Calculated properties

[DFT-PBEsol] ordered Ti₂NiSi₁.₅Ge₀.₅ in No. 38: energy of formation = -0.8 eV/atom
[DFT-r2SCAN] ZrRu2Sn in Fm-3m: energy of formation = -0.7 eV/atom
[GAM] GeAt2 in P63mc, on the lattice of SnAt2: calculated band gap = 1.3 eV
[DFT-PBEsol] TaNb₂Mn₃ in No. 139, I4/mmm order with 67% unlike pairs: energy of formation = -0.2 eV/atom
[LAK] TiTa₄Re₅ in No. 123 (remark: doubtful: it includes the strain energy of another functional's geometry): energy of formation = -0.6 eV/atom
[PET-OMat-S (machine-learned potential)] NiAg₂Cu₄ in No. 160: volume = 13 Å³/atom
[DFT-HSE06] ordered PbS₀.₂Se₀.₈ in No. 12, +2% biaxial strain in the (001) plane: volume = 30 Å³/atom
[DFT-PBEsol] HfZr3Pb2As2 in P3m1: density of states within about 0.4 eV of the Fermi level = 0.632 states/eV per atom
[LDA+U] LiNiO6I in P312 (remark: doubtful): hole mass (harmonic mean over directions) = 2.421 m_e
[r2SCAN50] hexagonal CrSi₂, -1% uniaxial strain along [11-20]: calculated smallest direct gap = 4.443 eV; vs experimental value: unstrained CrSi2 (P6222): smallest direct gap 0.67 eV (optical absorption)
[r2SCAN+SOC] Sn₅C₄O in No. 71: density of states within about 0.2 eV of the Fermi level = 0.135 states/eV per atom
[mBJ] PdGeS in No. 29, +0.75% biaxial strain in the (010) plane: onset of strong absorption (10 per μm) = 1.054 eV, reflectance at 589 nm = 52.59 %, refractive index at 589 nm = 4.903, extinction coefficient at 589 nm = 2.554, refractive index at 193 nm = 1.436, extinction coefficient at 193 nm = 1.732
[DFT-PBEsol] RbAuCl₄ in No. 14: energy of formation = -1.0 eV/atom; vs experimental value: RbAuCl4 (C2/c): formation enthalpy -614 kJ/mol (isoperibol solution calorimetry)
[OFR2] InSb₂Se₄ in No. 8, Cm order (remark: doubtful: it includes the strain energy of another functional's geometry): energy of formation = -0.3 eV/atom
[MS2] Mg₃Y₃PtCu₂ in No. 189 (remark: doubtful: it includes the strain energy of another functional's geometry): energy of formation = -0.4 eV/atom
[optB86b-vdW] Co₆PtGe₄ in No. 156: volume = 13 Å³/atom